First-principles data

Crystal	Space group	experiment	Theory	Remark	Formation energy [eV per atom]
Na$_{2}$HgSe$_{2}$	I4/mmm	-	PBEsol+D3	doubtful: it includes the strain energy of another functional's geometry	-0.7
Mo2RuCu	P4mm	-	r²SCAN	-	0.2
cubic BP	-	formation enthalpy = -115.5 kJ/mol (298 K, fluorine combustion calorimetry)	PET-OMat-S (machine-learned potential)	-	-0.4
NbCoSn half-Heusler	-	-	GGA-PBEsol	-	-0.4
Ga$_{2}$AlBN$_{4}$	P-42m	-	rev-vdW-DF2	-	-0.8
NbTaAl$_{2}$	I4/mmm	-	GGA-PBEsol	-	-0.3
MgGeN$_{2}$	P3m1	-	WC	-	-0.4
CaSn$_{2}$Ge$_{2}$	P-3m1	-	GGA-PBEsol	-	-0.2
PdIn	Pm-3m	formation enthalpy = -122.8 kJ/mol (powder, 320 K, liquid-tin solution calorimetry)	GGA-PBEsol	-	-0.5
RuRhNiAl3	P4mm	-	LDA	-	-0.8
BaCu$_{2}$Se$_{2}$	I4/mmm	-	PET-OMAD-S (machine-learned potential)	-	-0.9
LaI$_{2}$	Fm-3m	-	LDA	-	-1.6
Pt$_{2}$CuAl	P4/mmm	-	GGA-PBEsol	-	-0.7
NbMoCSi	P3m1	-	GGA-PBEsol	-	-0.3
MoGeC$_{2}$	R3m	-	optB88-vdW	doubtful: it includes the strain energy of another functional's geometry	0.5
rock-salt CsCl	Fm-3m	CsCl (Pm-3m): formation enthalpy = -443.1 kJ/mol (298.15 K, evaluated thermochemical data)	GGA-PBE	-	-2.0
TaSiC$_{2}$	P-4m2	-	SevenNet-0 (machine-learned potential)	-	0.0
Sr2PI	R-3m	-	PET-OMat-S+D3(BJ) (machine-learned potential)	-	-1.6
TiVCN	P3m1	-	AM05	doubtful: it includes the strain energy of another functional's geometry	-0.8
fluorite-type PtIn$_{2}$	-	-	SevenNet-0 (machine-learned potential)	-	-0.5
A15 V$_{3}$Si	Pm-3n	formation enthalpy = -36 kcal/mol (298 K)	optB88-vdW	doubtful: it includes the strain energy of another functional's geometry	-0.4
Ta$_{2}$HfC$_{3}$	I4/mmm	-	r²SCAN	-	-0.9
AuInSb	P4/nmm	-	SevenNet-0 (machine-learned potential)	-	-0.1
KSnSb	P63mc	-	LDA	-	-0.4